Simulation summary

Compound & Space group & Case & Method & Cell volume per atom [Å³ per atom] & lab value \\
\hline
B11 TiAg & P4/nmm, #129 & -1.6% [110] uniaxial strain & EAM (force field) & 18 & unstrained TiAg (P4/mmm): volume = 17.17 Å³/atom (diffraction) \\
ZnHg₃P₈ & C2/m, #12 & - & rVV10 & 22 & - \\
BaCu₄Se₃ & Cmcm, #63 & +1.5% (100) biaxial strain & SevenNet-0 (machine-learned potential) & 21 & - \\
CdBe₄S₃Te₂ & Imm2, #44 & - & PBEsol & 19 & - \\